{"compound": "In2AsBi", "space_group": "I-42d", "method": "r2SCAN", "a [Å]": 6.443, "lattice parameter c [Å]": 12.77, "density ρ [g/cm3]": 6.434, "average nearest-neighbor distance [Å]": 2.728}
{"compound": "CsSnTeS2", "space_group": "P1, no. 1", "method": "r2SCAN", "a [Å]": 7.181, "lattice parameter b [Å]": 7.781, "lattice parameter c [Å]": 7.919, "density ρ [g/cm3]": 3.954, "average nearest-neighbor distance [Å]": 2.658}
{"compound": "Si2N2O", "space_group": "Cmc21", "method": "r2SCAN", "a [Å]": 8.888, "lattice parameter b [Å]": 5.501, "lattice parameter c [Å]": 4.856, "density ρ [g/cm3]": 2.803, "average nearest-neighbor distance [Å]": 1.663, "d_min(Si–first shell) [Å]": 1.625, "measured": "a = 8.872, b = 5.492, c = 4.849 Å (diffraction, on the paper's own axes), density 2.84 g/cm³ (sinoite)"}
{"compound": "calcium metaniobate", "space_group": "C2/m, no. 12", "system": "+1% biaxial strain in the (001) plane", "method": "r2SCAN", "a [Å]": 10.09, "lattice parameter b [Å]": 3.854, "lattice parameter c [Å]": 7.200, "density ρ [g/cm3]": 4.267, "average nearest-neighbor distance [Å]": 1.917, "d_min(O–first shell) [Å]": 1.804, "measured": "CaNb2O6 (fersmite, Pbcn): density 4.79 g/cm³ (natural mineral, about 6 wt% rare-earth oxides and 2 wt% TiO2)"}
{"compound": "IrCu8", "space_group": "I4/mmm, no. 139", "method": "r2SCAN", "a [Å]": 7.627, "lattice parameter c [Å]": 3.656, "density ρ [g/cm3]": 10.94, "average nearest-neighbor distance [Å]": 2.516, "d_min(Ir–first shell) [Å]": 2.565, "maximum first-shell Ir–neighbour separation r_max [Å]": 2.584}
{"compound": "molybdenum dinitride", "space_group": "P63/mmc, no. 194", "system": "-2.4% uniaxial strain along [11-20]", "method": "r2SCAN", "a [Å]": 2.914, "lattice parameter c [Å]": 7.751, "density ρ [g/cm3]": 7.341, "average nearest-neighbor distance [Å]": 1.611, "d_min(N–first shell) [Å]": 1.379, "maximum first-shell N–neighbour separation r_max [Å]": 1.379}
{"compound": "Mg2HgZn2O5", "space_group": "R3m, no. 160", "system": "at 12 GPa", "method": "r2SCAN", "a [Å]": 3.167, "lattice parameter c [Å]": 40.62, "density ρ [g/cm3]": 6.495, "average nearest-neighbor distance [Å]": 1.932, "d_min(O–first shell) [Å]": 1.882, "maximum first-shell O–neighbour separation r_max [Å]": 2.170}
{"compound": "ordered Ge0.8Si0.2", "space_group": "C2/m, no. 12", "method": "r2SCAN", "a [Å]": 20.65, "lattice parameter b [Å]": 3.976, "lattice parameter c [Å]": 5.620, "density ρ [g/cm3]": 4.766, "average nearest-neighbor distance [Å]": 2.413, "angle between the a and c axes of the conventional cell [degrees]": 105.8}
{"compound": "Ag2CdSiSTe3", "space_group": "Cm, no. 8", "method": "r2SCAN", "a [Å]": 8.566, "lattice parameter b [Å]": 8.751, "lattice parameter c [Å]": 7.447, "density ρ [g/cm3]": 5.530, "average nearest-neighbor distance [Å]": 2.457, "angle between the a and c axes of the conventional cell [degrees]": 124.0}
{"compound": "PtSeS", "space_group": "P2/m, no. 10", "method": "r2SCAN+rVV10", "a [Å]": 6.261, "lattice parameter b [Å]": 3.617, "lattice parameter c [Å]": 11.15, "density ρ [g/cm3]": 8.189, "average nearest-neighbor distance [Å]": 2.424, "angle between the a and c axes of the conventional cell [degrees]": 100.4}
{"compound": "Ba3In2O6", "space_group": "I4/mmm, no. 139", "system": "-1% biaxial strain in the (110) plane", "method": "r2SCAN", "a [Å]": 4.195, "lattice parameter c [Å]": 21.44, "density ρ [g/cm3]": 6.495, "average nearest-neighbor distance [Å]": 2.242, "d_min(In–first shell) [Å]": 2.072, "maximum first-shell In–neighbour separation r_max [Å]": 2.133, "measured": "unstrained Ba3In2O6 (I4/mmm): a = 4.187, c = 21.704 Å (diffraction)"}
{"compound": "copper aluminum disulfide", "space_group": "Pm, no. 6", "system": "at 0.5 GPa", "method": "rVV10", "a [Å]": 3.818, "lattice parameter b [Å]": 3.818, "lattice parameter c [Å]": 5.145, "density ρ [g/cm3]": 3.424, "average nearest-neighbor distance [Å]": 2.359, "S-site bond length averaged over the 4 nearest neighbours [Å]": 2.359, "measured": "CuAlS2 (chalcopyrite, I-42d) at ambient pressure: density 3.47 g/cm³"}